calcium tellurate (P2/c) by DFT-HSE06 => formation energy -1.77 eV/atom
lithium hexafluorophosphate (Fm-3m) by DFT (LDA) => formation energy -2.97 eV/atom; vs expt.: LiPF6 (R-3): formation enthalpy = -2296 kJ/mol, or -2.975 eV/atom (298.15 K)
Cu3Hg2S5 (R3m) by PET-OMat-S (machine-learned potential) => formation energy -0.10 eV/atom
Cs2HgPbSe4 (I-4) by PET-OMAD-S (machine-learned potential) => formation energy -0.62 eV/atom
ClCsLi2Se (I4mm) by DFT-r2SCAN => formation energy -1.72 eV/atom
TiTaNb2Ge2 (P4mm) by DFT-PBEsol => formation energy -0.45 eV/atom
CdO4Rb2Zr (I-4) by DFT-PBEsol => formation energy -2.07 eV/atom
Al3Ca2GaTe8 (Pm) by PET-OMat-S (machine-learned potential) => formation energy -0.76 eV/atom
In3Sc3Si2Zn (P-62m) by AM05 => formation energy -0.42 eV/atom
chalcopyrite BeCN2 (I-42d) by DFT-r2SCAN => formation energy -0.49 eV/atom
AuCuNNi2 (P4/mmm) by DFT-PBEsol => formation energy -0.05 eV/atom
BeCd5Se2Te4 (P3m1) by PET-OMat-S (machine-learned potential) => formation energy -0.45 eV/atom
Al2As3In3P2 (Imm2) by MS0 => formation energy -0.41 eV/atom
MnNa2SSnTe3 (Cm) by optB88-vdW (remark: doubtful: it includes the strain energy of another functional's geometry) => formation energy -0.52 eV/atom
Hg2MgSe5Zn2 (I-4m2) by rVV10 => formation energy -0.56 eV/atom
Ti3ZnO (P63/mmc) by DFT-PBEsol => formation energy -1.19 eV/atom
Au9LiNi2 (P-3m1) by MACE-MPA-0 (machine-learned potential) => formation energy -0.06 eV/atom
Cr2Tl (I4/mmm) by mBEEF => formation energy 0.72 eV/atom
Al2OsTi (F-43m) by SevenNet-l3i5 (machine-learned potential) => formation energy -0.39 eV/atom
IrNbW2 (P4_2/mmc) by DFT-HSE06 (remark: doubtful: it includes the strain energy of another functional's geometry) => formation energy -0.17 eV/atom
AgCa2CuS4 (C2/m) by DFT-HSE06 => formation energy -1.13 eV/atom
AsCl3F2Fr2O (Cm) by DFT-r2SCAN => formation energy -1.83 eV/atom
BrCaNSr (P6_3mc) by DFT (LDA) (remark: doubtful: it includes the strain energy of another functional's geometry) => formation energy -1.67 eV/atom
B2PtRh (I-4m2) by r²SCAN+D3(BJ)+SOC => formation energy -0.05 eV/atom
CuO5Sr3Zn (Imm2) by vdW-DF2 => formation energy -2.55 eV/atom
B4VZr (P6/mmm) by DFT-r2SCAN => formation energy -0.88 eV/atom
Pt2S7Sn2Te (Cm) by r²SCAN+D3(BJ) => formation energy -0.53 eV/atom
Al6As4PSb (P3m1) by DFT-r2SCAN => formation energy -0.55 eV/atom
ordered Hf0.25Ti0.75C (Cmmm) by DFT-r2SCAN => formation energy -1.03 eV/atom
Cu2NiZn (Fm-3m) by DFT-r2SCAN => formation energy -0.04 eV/atom
TiAg5 (P4/mmm) by DFT-HSE06 (remark: doubtful: it includes the strain energy of another functional's geometry) => formation energy 0.08 eV/atom
Ga2NiRh3 (Cmmm) by DFT (LDA) (remark: doubtful: it includes the strain energy of another functional's geometry) => formation energy -0.46 eV/atom